TASK run on ordered AlP0.5As0.5 [P-4m2], -2% biaxial strain in the (110) plane finished: theoretical band gap = 2.2 eV
HSE06 run on TaTi3C2N2 [P3m1], on the lattice of TaMo3C2N2 finished: theoretical band gap = 0.0 eV
HSE06 run on LiO [P-6m2], at 8 GPa finished: theoretical band gap = 3.8 eV; vs expt.: LiO (P63/mmc) at ambient pressure: optical gap 3.0 eV (powder, 295 K, UV/Vis diffuse reflectance)
HISS+SOC run on wurtzite-kesterite Ag2ZnSnS4, +1.5% biaxial strain in the (001) plane, other dimensions held finished: theoretical band gap = 2.4 eV
HSE06+D3 run on HfZr2Se3S3 [P1] finished: theoretical band gap = 1.4 eV
HSE06 run on SnHg5Se5Te [P3m1] finished: theoretical band gap = 0.0 eV
HSE06 run on Sc2GeN [P63/mmc] finished: theoretical band gap = 0.0 eV
HSE06 run on VWGe4 [C2/m] finished: theoretical band gap = 0.0 eV
LDA run on PtGeSi [Imm2] finished: theoretical band gap = 0.0 eV
HSE06 run on wurtzite BeS [P63mc], +2% biaxial strain in the (0001) plane, other dimensions held finished: theoretical band gap = 4.9 eV; vs expt.: unstrained BeS (F-43m): band gap 5.5 eV
vdW-DF run on ordered MgSn2S2.5Se0.5 [Pmm2] finished: theoretical band gap = 0.4 eV
LDA run on PdPt2TeS4Se [P1] finished: theoretical band gap = 0.0 eV